Computed values

Calculations on AlBAsSb (Pmm2, orthorhombic) (+0.5% isotropic strain within the (001) plane) with r2SCAN meta-GGA yield a DOS within ~0.2 eV of E<sub>F</sub> of 0.034 states/eV per atom, a strain energy per atom of 0.459 meV per atom and a mean in-plane normal stress in the tension-positive convention of 0.728 GPa.
Calculations on ZnHgCd<sub>2</sub>S<sub>4</sub> (R3m, rhombohedral) with BLYP yield a calculated direct gap E<sub>g</sub>,dir of 0.749 eV.
Calculations on Cs<sub>6</sub>OTe<sub>2</sub> (P-3m1, trigonal) with r2SCAN+D3(BJ)-ATM yield a calculated direct gap E<sub>g</sub>,dir of 2.262 eV.
With r2SCAN meta-GGA, we obtain for HgCd<sub>2</sub>Mg<sub>2</sub>Te<sub>5</sub> (R3m, rhombohedral) a volume per atom of 34.7 Å3/atom.
Calculations on Mg<sub>3</sub>LiRbO<sub>4</sub> (Cm, monoclinic) with DFT (PBEsol) yield a calculated energy gap of 3.44 eV.
Calculations on Ca<sub>2</sub>P<sub>2</sub>O<sub>7</sub> (C2/m, monoclinic) with DFT (PBEsol) yield a transverse wave speed c<sub>T</sub> in a polycrystalline solid of 3.904 km s⁻¹ and a Debye temperature Θ<sub>D</sub> from the average sound velocity of 551.8 K.
Calculations on In<sub>3</sub>PSb<sub>2</sub> (I-4m2, tetragonal) with OFR2 yield a volume per atom of 31.3 Å3/atom.
Calculations on Sn<sub>2</sub>S<sub>2</sub>SeTe (P3m1, trigonal) (uniaxial strain ε = -1% along [1-100]) with rVV10 yield a lowest optical-branch frequency at the BZ center (negative for an imaginary mode) of 23.91 1/cm.
With optPBE-vdW, we obtain for Ga<sub>5</sub>InP<sub>3</sub>As<sub>3</sub> (P3m1, trigonal) a calculated energy gap of 0.00 eV.
Calculations on MoPt2-type Ni<sub>2</sub>V with r2SCAN meta-GGA yield a unit cell dimension a of 2.503 Å, a b-axis lattice constant of 3.531 Å, a c-axis lattice parameter of 7.537 Å, a mass density of 8.394 g/cm³, a mean nearest-neighbour (NN) spacing of 2.494 Å and a smallest first-neighbour distance of nickel of 2.491 Å. As measured, it has a = 2.559, b = 3.549, c = 7.641 Å (diffraction, on the paper's own axes).
With r2SCAN meta-GGA, we obtain for CdHgS2 (C2) (-1.2% biaxial strain in the (010) plane) a volume per atom of 22.5 Å3/atom.
With DFT (PBEsol), we obtain for Sr3P2 (P-3m1) a C<sub>33</sub> of 35.22 GPa, a C<sub>44</sub> of 32.31 GPa, a Hill-averaged Poisson ratio of 0.292, a speed of sound (longitudinal, polycrystalline) of 4.182 km s⁻¹, a transverse wave speed c<sub>T</sub> in a polycrystalline solid of 2.265 km s⁻¹ and a Debye temperature Θ<sub>D</sub> from the average sound velocity of 243.3 K.
Calculations on PbSr<sub>3</sub>Se<sub>4</sub> (P4/mmm, tetragonal) (-0.5% isotropic strain within the (001) plane) with r2SCAN meta-GGA yield a strain energy per atom of 0.577 meV per atom and a mean in-plane normal stress in the tension-positive convention of -0.617 GPa.
With r2SCAN meta-GGA, we obtain for D03 Fe<sub>3</sub>Ge (uniaxial strain ε = -2.4% along [111]) a DOS within ~0.2 eV of E<sub>F</sub> of 0.751 states/eV per atom, an avg. Fermi velocity v<sub>F</sub> of 3.638 10⁵ m/s, a near-E<sub>F</sub> spin polarization of -49.33 %, a largest atomic spin magnetic moment of 2.704 Bohr magnetons, a strain energy per atom of 5.089 meV per atom and a σ<sub>uniaxial</sub> (tensile > 0) of -6.227 GPa. As measured, unstrained Fe3Ge (Pm-3m) has an ordered moment of 2.2 μB (for Fe, magnetization and Mossbauer spectroscopy).
With r2SCAN meta-GGA, we obtain for Sn<sub>2</sub>Ru (I4/mcm, tetragonal) a volume per atom of 19.6 Å3/atom. Experimentally, Sn2Ru (I4/mcm) has a volume of 19.37 Å³/atom (diffraction).
With HSE06 hybrid DFT, we obtain for NiCoZrHf (Amm2, orthorhombic) (-1% isotropic strain within the (001) plane) a DOS within ~0.2 eV of E<sub>F</sub> of 0.598 states/eV per atom, an avg. Fermi velocity v<sub>F</sub> of 3.592 10⁵ m/s, a strain energy per atom of 2.411 meV per atom and a mean in-plane normal stress in the tension-positive convention of -2.368 GPa.
Calculations on RhPTe (P2<sub>1</sub>3, cubic) with PET-OMAD-S (machine-learned potential) yield a B<sub>0</sub> of 139 GPa.
Calculations on VYO<sub>4</sub> (I4<sub>1</sub>/amd, tetragonal) with r2SCAN+D3(BJ) yield a static k value of 11.0. Experimentally, VYO4 (I41/amd) has a static permittivity of 9.9 (polycrystal, microwave dielectric measurement).
With PET-OMAD-S (machine-learned potential), we obtain for LaYV2O8 (I-4m2) a B<sub>0</sub> of 114 GPa.
With r2SCAN+rVV10, we obtain for MgSnSe<sub>2</sub> (P6<sub>3</sub>mc, hexagonal) (uniaxial strain ε = +0.8% along [1-100]) a mean transverse normal strain of -0.290 %.
With BEEF-vdW, we obtain for Sn<sub>2</sub>Au<sub>2</sub>LaBa (C2/m, monoclinic) a DOS within ~0.4 eV of E<sub>F</sub> of 0.493 states/eV per atom.
Calculations on Al<sub>2</sub>Co<sub>3</sub>W (P4/mmm, tetragonal) (+0.75% isotropic strain within the (001) plane) with r2SCAN meta-GGA yield a unit cell dimension a of 2.761 Å, a c-axis lattice parameter of 9.312 Å, a mass density of 9.700 g/cm³, a mean nearest-neighbour (NN) spacing of 2.464 Å, a smallest first-neighbour distance of cobalt of 2.430 Å and a distance from cobalt to the furthest atom in its first coordination sphere of 2.906 Å.
Calculations on ZnS (P6<sub>3</sub>mc, hexagonal) (at 10 GPa) with r2SCAN meta-GGA yield a static k value of 7.6. In experiments on ZnS (sphalerite, F-43m) at ambient pressure, the static permittivity is 8.3 (at 10^12 Hz).
Calculations on Cs<sub>2</sub>SeI<sub>4</sub> (I4/mmm, tetragonal) (-1.5% isotropic strain within the (001) plane) with r2SCAN meta-GGA (remark: without LO-TO splitting) yield a highest-frequency Γ mode without LO–TO splitting of 139 1/cm.